Computed values

With MS0, we obtain for scheelite calcium tungstate a calculated widest gap in the density of states around EF of 4.447 eV and a calculated HOMO-LUMO gap of 4.447 eV.

Calculations on Cd3HgS3Se (Amm2) with r2SCAN meta-GGA yield a calculated widest gap in the density of states around EF of 0.792 eV and a calculated HOMO-LUMO gap of 0.792 eV.

Calculations on the neutral zinc self-interstitial in CdZnTe2 (P3m1) (36-atom simulation cell) with HSE06 hybrid DFT yield a calculated widest gap in the density of states around EF of 0.529 eV and a calculated HOMO-LUMO gap of 0.529 eV.

Calculations on Ta3NbO10 (Cm) with GW (G0W0@r²SCAN) yield a calculated widest gap in the density of states around EF of 3.194 eV and a calculated HOMO-LUMO gap of 3.194 eV.

With r2SCAN meta-GGA, we obtain for Sn substituting for In (next to 4 P) in In2Al5P4Sb3 (Cm) (10% Sn) a calculated widest gap in the density of states around EF of 0.302 eV and a calculated HOMO-LUMO gap of 0.302 eV.

With r²SCAN+D3(BJ)-ATM, we obtain for a tin substitutional on phosphorus (site 4 of 5) in In4Al2P5Sb (P1) (1 out of 10) (remark: doubtful: the moment doesn't fit the electron count, so bands are partly filled on this k-mesh) a calculated widest gap in the density of states around EF of 0.381 eV and a calculated HOMO-LUMO gap of 0.000 eV.

Calculations on O2I (P21/c) with HSE06+D3(BJ) yield a calculated widest gap in the density of states around EF of 2.569 eV and a calculated HOMO-LUMO gap of 2.569 eV.

Calculations on a neutral tin-on-lead antisite (site 1 of 2) in Pb2CdSnS4 (Pmm2) (32-atom simulation cell) with revPBE0 yield a calculated widest gap in the density of states around EF of 0.672 eV and a calculated HOMO-LUMO gap of 0.672 eV.

Calculations on a tellurium substitutional on bromine (next to 2 Ca) in Rb2CaBr4 (C2/m) (1 out of 20) with HSE06 hybrid DFT yield a calculated widest gap in the density of states around EF of 2.571 eV, a calculated HOMO-LUMO gap of 1.774 eV and a total spin magnetic moment of the cell of 1 μB.

Calculations on a neutral selenium-site vacancy (site 2 of 2) in Zn2SSe (Pmc21) (32-atom simulation cell) with DFT (PBEsol) yield a calculated widest gap in the density of states around EF of 1.412 eV and a calculated HOMO-LUMO gap of 1.412 eV.

Calculations on Ba3Rh2BiO9 (P-3m1) with HSE06 hybrid DFT (remark: doubtful: the moment doesn't fit the electron count, so bands are partly filled on this k-mesh) yield a calculated widest gap in the density of states around EF of 0.328 eV, a calculated HOMO-LUMO gap of 0.000 eV and a largest atomic spin magnetic moment of 0.772 μB.

Calculations on beta-TaNO with HSE06 hybrid DFT yield a calculated widest gap in the density of states around EF of 3.172 eV and a calculated HOMO-LUMO gap of 3.172 eV. In the lab, TaNO (P21/c) shows a band gap of 2.5 eV (approximate value).

With HSE06 hybrid DFT, we obtain for a rubidium substitutional on cesium in CsReF8 (cesium octafluororhenate(VII)) (P4/nmm) (1 out of 4) a calculated widest gap in the density of states around EF of 3.803 eV and a calculated HOMO-LUMO gap of 3.803 eV.

Calculations on a selenium substitutional on fluorine (next to 1 Hf and 1 Li) in Li2CaHfF8 (I-4) (1 out of 32) with HSE06 hybrid DFT yield a calculated widest gap in the density of states around EF of 3.250 eV, a calculated HOMO-LUMO gap of 2.156 eV, a total spin magnetic moment of the cell of 1 μB and a largest atomic spin magnetic moment of 0.547 μB.

With HSE06 hybrid DFT, we obtain for an iodine substitutional on polonium in FrYPo2 (P63/mmc) (with 25% iodine) (remark: doubtful) a calculated widest gap in the density of states around EF of 1.237 eV, a total spin magnetic moment of the cell of 0.250 μB and a largest atomic spin magnetic moment of 0.135 μB.

With r²SCAN+D3(BJ), we obtain for a carbon substitutional on nitrogen in a sheet of HfNAt (1 out of 8) a calculated widest gap in the density of states around EF of 1.572 eV and a calculated HOMO-LUMO gap of 0.000 eV.

Calculations on a neutral Si vacancy in Zn2SnSi2O8 (C2/m) (26-atom cell) with HISS (remark: doubtful: the run may have ended in a false, metastable or unconverged electronic or spin state) yield a calculated widest gap in the density of states around EF of 1.332 eV and a calculated HOMO-LUMO gap of 0.000 eV.

Calculations on BaBPO5 (P3121) with mBJ yield a calculated widest gap in the density of states around EF of 8.142 eV and a calculated HOMO-LUMO gap of 8.142 eV.

Calculations on a lithium substitutional on gallium (3-fold site) in MoGa3 (P42/mnm) (1 out of 24) with r²SCANh yield a calculated widest gap in the density of states around EF of 0.445 eV and a calculated HOMO-LUMO gap of 0.445 eV.

With HSE12s, we obtain for a magnesium substitutional on zinc (site 2 of 3) in CdZn3O4 (Pm) (1 out of 12) a calculated widest gap in the density of states around EF of 2.409 eV and a calculated HOMO-LUMO gap of 2.409 eV. As measured, CdZn3O4 (alloy, P63mc) has a band gap of 2.46 eV (film, near-band-edge luminescence).

With r²SCAN+D3(BJ)-ATM, we obtain for a neutral tellurium-site vacancy in CdZn2STe2 (I-4m2) (30-atom simulation cell) a calculated widest gap in the density of states around EF of 1.582 eV and a calculated HOMO-LUMO gap of 1.582 eV.

With optB86b-vdW, we obtain for Ba2Ca2As2O (I4/mmm) a calculated widest gap in the density of states around EF of 0.497 eV and a calculated HOMO-LUMO gap of 0.497 eV.

With HSE06 hybrid DFT, we obtain for a germanium substitutional on silicon in reidite (zirconium silicate) (1 out of 8) a calculated widest gap in the density of states around EF of 5.998 eV and a calculated HOMO-LUMO gap of 5.998 eV. When undoped ZrSiO4 (body-centred tetragonal, I41/amd) is measured, the band gap is 6.5 eV (approximate experimental value).

With HSE06 hybrid DFT, we obtain for a silicon substitutional on arsenic in SrZrAs2O8 (C2/m) (1 out of 6) a calculated widest gap in the density of states around EF of 3.362 eV, a calculated HOMO-LUMO gap of 2.385 eV, a total spin magnetic moment of the cell of 1 μB and a largest atomic spin magnetic moment of 0.725 μB.

With r²SCAN0, we obtain for InGaAl2P4 (P2221) a calculated widest gap in the density of states around EF of 3.042 eV and a calculated HOMO-LUMO gap of 3.042 eV.

With DFT (PBEsol), we obtain for Cs2LiRhCl6 (P-3m1) a calculated widest gap in the density of states around EF of 1.724 eV and a calculated HOMO-LUMO gap of 1.724 eV.

With HSE06 hybrid DFT, we obtain for a fluorine substitutional on oxygen (next to 3 Na, 2 Ni and 1 Pb) in Na2NiPbO4 (P2/m) (with 25% fluorine) (remark: doubtful) a calculated widest gap in the density of states around EF of 1.119 eV.

With GAM, we obtain for NaSrCuF6 (P312) a calculated widest gap in the density of states around EF of 4.972 eV and a calculated HOMO-LUMO gap of 1.161 eV.

Calculations on Pb substituting for Ge in thortveitite-type In2Ge2O7 (C2/m) (1 in 6) with optB88-vdW yield a calculated widest gap in the density of states around EF of 1.700 eV and a calculated HOMO-LUMO gap of 1.700 eV. In the lab, undoped In2Ge2O7 (C2/m) shows a band gap of 4.43 eV.

With r2SCAN meta-GGA, we obtain for a silver substitutional on mercury (site 1 of 2) in BeHg3S4 (I-42m) (1 out of 24) a calculated widest gap in the density of states around EF of 0.713 eV and a calculated HOMO-LUMO gap of 0.000 eV.

With HSE06 hybrid DFT, we obtain for Cd substituting for Li (site 2 of 2) in Li6CoO4 (P42/nmc) (1 in 24) a calculated widest gap in the density of states around EF of 1.885 eV, a calculated HOMO-LUMO gap of 1.057 eV, a total spin magnetic moment of the cell of 11 μB and a largest atomic spin magnetic moment of 2.566 μB.

Calculations on a bismuth substitutional on cadmium (site 2 of 2) in Cd2GeSiP4 (I-4) (1 out of 10) with HSE06 hybrid DFT yield a calculated widest gap in the density of states around EF of 0.958 eV and a calculated HOMO-LUMO gap of 0.000 eV.